Simulation summary

Q: What does r2SCAN give for the (100) surface of cubic NiP2 (space group Pa-3) (no spin)?
A: The work function is 4.97 eV.

Task: estimate the HSE06+D3 result for lithium platinum oxide (Li2PtO2) (space group Immm).
Answer: calculated band gap 3.67 eV

Task: estimate the Boltzmann equation in r2SCAN+U result for LiNbO3-type FeScO3 (space group R3c).
Answer: share of the lattice thermal conductivity that is tunnelling between modes at 300 K by the Boltzmann equation in r2SCAN+U 4.08 % and mean width of the phonons, as a share of their frequency, at 300 K by the Boltzmann equation in r2SCAN+U 1.77 %

Q: What does r2SCAN, for the best-conducting or the mean polarisation give for indium telluride (In3Te2) (space group R-3m) (remark: above a zero of ε1 at 1.00 eV that is too damped to count)?
A: The energy of the lowest plasmon for the best-conducting or the mean polarisation is 13.25 eV.

Q: What does r2SCAN give for the (321) surface of Nb2Co (space group I4/mcm) (no spin)?
A: The surface energy is 2.72 J/m².

Task: estimate the r2SCAN result for Li4Ta3NbO12 (space group R3).
Answer: bulk modulus 129 GPa

Q: What does r2SCAN give for barium aluminum germanide (Ba7Al4Ge9) (space group Fmm2)?
A: The bulk modulus is 41 GPa.

Task: estimate the HSE06 result for tin tungsten oxide (Sn5W8O22) (space group P63/m).
Answer: calculated least direct gap 2.46 eV, density 8.26 g/cm³ and energy above competing phases -12 meV/atom

Q: What does r2SCAN give for the (100) face of cobalt zinc nitride (Co3ZnN) (space group Pm-3m)?
A: The surface energy is 1.82 J/m².

Task: estimate the r2SCAN, for the best-conducting or the mean polarisation result for Cu2Sb-type AlMnGe (remark: above a zero of ε1 at 0.68 eV that is too damped to count).
Answer: energy of the lowest plasmon for the best-conducting or the mean polarisation 17.87 eV

Q: What does r2SCAN give for bismuth scandium telluride (BiSc3Te2) (space group Immm)?
A: The net magnetic moment is 0.00 μB per atom.

Task: estimate the r2SCAN result for YB6 (space group Pm-3m).
Answer: density 3.73 g/cm³, energy above competing phases 13 meV/atom, cohesive energy 6.36 eV/atom and states at Fermi level 0.11 per eV per atom
As measured, it has a density of 3.64 g/cm³ (CaB6 type, prepared by boron carbide method).

Q: What does r2SCAN+rVV10 give for potassium silver telluride (KAg3Te2) (space group C2/m)?
A: The volume is 27.1 Å³ per atom.
In experiments on it, the volume is 27.66 Å³/atom (diffraction).

Task: estimate the r2SCAN result for the (10-11) surface of CaCd2As2 (space group P-3m1).
Answer: ionization potential 4.12 eV

Task: estimate the r2SCAN, without spin-orbit coupling, over all directions result for Sc2GeTe4 (space group C2/m).
Answer: mean electron effective mass 0.39 electron masses

Task: estimate the r2SCAN result for In2C3N6 (space group R-3c).
Answer: shear modulus 31 GPa and Young's modulus 82 GPa

Task: estimate the r2SCAN result for PbZr2O6 (space group P-31m).
Answer: shear modulus 80 GPa and Young's modulus 207 GPa

Q: What does r2SCAN give for magnesium cadmium sulfide (Mg4CdS5) (space group I-4m2)?
A: The lattice thermal conductivity along a at 300 K by the Boltzmann equation in r2SCAN is 15.20 W/(m K), the lattice thermal conductivity along b at 300 K by the Boltzmann equation in r2SCAN is 15.20 W/(m K), the lattice thermal conductivity along c at 300 K by the Boltzmann equation in r2SCAN is 5.96 W/(m K), the free path beyond which half of the heat is carried at 300 K by the Boltzmann equation in r2SCAN is 37.5 nm, the mean lattice thermal conductivity with one isotope of each element at 300 K by the Boltzmann equation in r2SCAN is 12.62 W/(m K) and the share of the heat-carrying phonons' scattering that is by four-phonon collisions at 300 K by the Boltzmann equation in r2SCAN is 12.2 %.

Q: What does r2SCAN give for intermetallic TaW (space group Pm-3m)?
A: The net magnetic moment is 0.00 μB per atom.

Task: estimate the r2SCAN+rVV10, with independent particles result for RhTh3Te2 (space group P4/mmm).
Answer: film's extinction coefficient k at 365 nm 2.43 and film's refractive index n at 365 nm 2.97

Task: estimate the r2SCAN result for the (201) face of scandium nickel arsenide (ScNi4As2) (space group P42/mnm) (spin polarisation off).
Answer: surface energy 1.57 J/m²

Q: What does r2SCAN give for the (301) face of tantalum molybdenum boride (TaMo2B2) (space group P4/mbm)?
A: The surface energy is 2.97 J/m².

Task: estimate the r2SCAN+U result for SrNi4O8 (space group C2/m).
Answer: density 4.64 g/cm³ and energy above competing phases 52 meV/atom

Task: estimate the r2SCAN result for zinc beryllium selenide (ZnBe2Se3) (space group Cc).
Answer: volume 18.9 Å³ per atom